Crystal	Space group	Case	Theory	Remark	Result	experiment
CS2	R-3c	-	B3PW91	-	calculated smallest valence-to-conduction band gap at the same k-point 4.352 eV	-
rhombohedral Pd3Te2	#155	-	HSE06	-	cell volume per atom 21.3 Å3/atom	-
tetragonal LaZn2Al2	#139	-	r2SCAN	-	product of resistivity and electron mean free path along the c direction 21.73 10⁻¹⁶ Ω m²	-
orthorhombic ordered Mo0.5W0.5Ge2	#65	-	r2SCAN	without LO-TO splitting	highest optical phonon frequency at Γ 269 cm-1	-
monoclinic ordered SiS0.5Se1.5	#8	-	r2SCAN+D3(BJ)	-	calculated electronic band gap 2.30 eV	-
trigonal MgCo3Mn6O16	#156	-	r2SCAN	not the ground state	longitudinal acoustic velocity (polycrystalline average) 7.386 km/s; speed of sound (shear waves, polycrystal) 3.847 km/s; Debye temperature (elastic) 593.0 K	-
tetragonal Zr4PtGa	#97	-	MS-PBEl	-	cell volume per atom 20.2 Å3/atom	-
tetragonal SrNiRuGe2	#119	-3% biaxial strain in the (001) plane	HSE06	-	cell volume per atom 18.0 Å3/atom	-
tetragonal SnP	-	-	r2SCAN	-	compression modulus 67 GPa	-
LaAlO3	P21/m	-	PET-OMAD-S (machine-learned potential)	doubtful: it relaxed to a cell whose proportions differ from the given one's by over 8%	compression modulus 85 GPa	LaAlO3 (R-3c): bulk modulus 195.8 GPa (average of Carpenter et al.'s measured elastic constants)
cubic NbSi	#225	-	PBEsol	-	formation enthalpy -0.27 eV atom⁻¹	-
tetragonal Cu2CaGeTe4	#121	-0.8% biaxial strain in the (100) plane	r2SCAN	-	min. optical phonon freq. at Γ (imag. as negative) 25.25 cm-1	-
Pb4SSe2Te	R3m	+3% biaxial strain in the (11-20) plane	HSE06	-	calculated electronic band gap 0.94 eV	-
tetragonal Co2Ni4AlGe5	#139	-	r2SCAN	-	theoretical density 8.421 g/cc; mean nearest-neighbour (NN) spacing 2.498 angstrom; lattice parameter a 4.093 angstrom; lattice parameter c 17.48 angstrom; mean distance between the cobalt site and the 14 closest atoms 2.683 angstrom	-
tetragonal NbAu2Ag	#123	-	mBEEF	-	formation enthalpy -0.17 eV atom⁻¹	-
orthorhombic ordered Nb3Mo0.5W1.5	#38	-	PET-OMAD-S (machine-learned potential)	-	cell volume per atom 16.7 Å3/atom	-